formula  space group  system  method  remark  result  experiment
La2FeIr3  R-3m  -  r2SCAN  -  shear modulus 51 GPa; Young's modulus 137 GPa  -
Ba12Br5F19(0001) surface  P-62m  -  r2SCAN  -  surface energy 0.50 J/m²  -
sigma-Ni2P2O7  P21/c  -  r²SCAN+U  -  volume 10.4 Å³ per atom  volume 10.71 Å³/atom (diffraction)
CsTlSr2TiNb2O10  Cc  -  r2SCAN  -  calculated band gap 2.52 eV  -
BaAc4NiS4(001) surface  Pmmn  ISPIN = 1  r2SCAN  -  work function 2.37 eV  -
NiCuAl2  Fm-3m  -  r2SCAN  -  magnetic moment 0.00 μB per atom  -
V5O12  P-1  -  r²SCAN+U  -  density 3.56 g/cm³; energy above competing phases 23 meV/atom  -
AgCl  Cmcm  -  rev-vdW-DF2  -  magnetic moment 0.00 μB per atom  -
CaSn4Te5  C2/m  -  r2SCAN  -  magnetic moment 0.00 μB per atom  -
La3GaC  Pnma  (011) surface  PBEsol  -  surface energy 0.74 J/m²  -
GaVI3  R-3  -  a learned potential, on a structure that the potential relaxed and DFT didn't  -  volume by a learned potential, on a structure that it relaxed and DFT didn't 34.42 Å³ per atom; formation energy by a learned potential, on a structure that it relaxed and DFT didn't -0.533 eV per atom; energy above rivals by a learned potential, on a structure that it relaxed and DFT didn't 91 meV per atom  -
Tm2ZrS5  Pnma  (001) surface, against: TiO2  band alignment in G0W0 (on r²SCAN's bands)  4f levels left out  ionisation energy by G0W0 7.09 eV; electron affinity by G0W0 4.71 eV; barrier for electrons from rutile TiO2 by G0W0 at the most stable face 0.06 eV; barrier for holes from rutile TiO2 by G0W0 -1.07 eV; limiting barrier from rutile TiO2 by G0W0 -1.07 eV  -
ordered Sn0.1Ge0.1Si0.8  Cm  -  r2SCAN  -  shear modulus 61 GPa; Young's modulus 148 GPa  -
Ni3InN(210) surface  Pm-3m  ISPIN = 1  r2SCAN  -  surface energy 1.56 J/m²  -
PtRuP8F24(120) surface  Amm2  -  r²SCAN+rVV10  perhaps lowered by a distortion  surface energy 0.10 J/m²  -
Y23Ir20  R-3m  -  r2SCAN  -  bulk modulus 123 GPa  -
Na2PdSe2  Immm  -  r²SCAN+rVV10  -  formation energy -0.93 eV per atom  -
FeNiSn  F-43m  -  r2SCAN  -  shear modulus 51 GPa; Young's modulus 135 GPa  -
La2SnBi(010) surface  Cmcm  -  RPBE  -  adsorption energy of whole N2 in RPBE -0.14 eV  -
chalcopyrite CuGaS2  I-42d  -  HSE06  -  magnetic moment 0.00 μB per atom  -
Mn2ZnAl  P4/mmm  -  r2SCAN  -  volume 13.8 Å³ per atom  -
K12BaY13BiS25  P1  neutral S vacancy, S-rich  r2SCAN  -  formation energy 4.73 eV  -
HfNb2O7(100) surface  Pa-3  on: cation  r2SCAN  -  adsorption energy of H2O on a metal or metalloid ion -1.36 eV; adsorption energy of NH3 on a metal or metalloid ion -1.40 eV; adsorption energy of H2O on a metal or metalloid ion less that of NH3 0.03 eV  -
MgNiF6  R-3  -  r²SCAN+rVV10  -  volume 10.7 Å³ per atom  -